B5N2P3 (Imm2)
functional: PBE
atomic volume: 9.3 Å^3/atom

sphalerite-type cadmium telluride
functional: PET-MAD-S 1.6+D3(BJ) (machine-learned potential)
atomic volume: 34.5 Å^3/atom
measured: volume 34.01 Å³/atom (diffraction)

potassium hexachlorotantalate(IV) (Fm-3m), ε_[110] = +3%, uniaxial
functional: PBEsol
atomic volume: 26.0 Å^3/atom
measured: unstrained K2TaCl6 (Fm-3m): volume 27.72 Å³/atom (293 K, diffraction)

Au2In3Sn (R3m), +1% uniaxial strain along [1-100]
functional: PET-OMAD-S (machine-learned potential)
atomic volume: 23.7 Å^3/atom